HgAs2O6 (P-31m): calculated and measured properties

Volume: measured: 11.28 Å³/atom (293 K, diffraction) | calculated: r2SCANh 11.36 Å³/atom; vdW-DF 12.78 Å³/atom; PBEsol 11.61 Å³/atom; revTPSS 11.82 Å³/atom; LDA 11.24 Å³/atom; SevenNet-l3i5+D3(BJ) (machine-learned potential) 11.79 Å³/atom; r2SCAN+D4 11.39 Å³/atom; WC 11.65 Å³/atom; RPBE 12.75 Å³/atom; PBE 12.09 Å³/atom; PBE+D4 11.87 Å³/atom; HSE06 11.45 Å³/atom; MACE-MPA-0 (machine-learned potential) 12.11 Å³/atom; r2SCAN 11.5 Å³/atom
Lattice constant c: measured: 4.985 Å (293 K, diffraction) | calculated: PBE 5.114 Å; PBEsol 5.009 Å
Lattice constant a: measured: 4.84 Å (PbSb2O6 type); 4.85 Å (293 K, diffraction) | calculated: PBEsol 4.907 Å; PBE 4.956 Å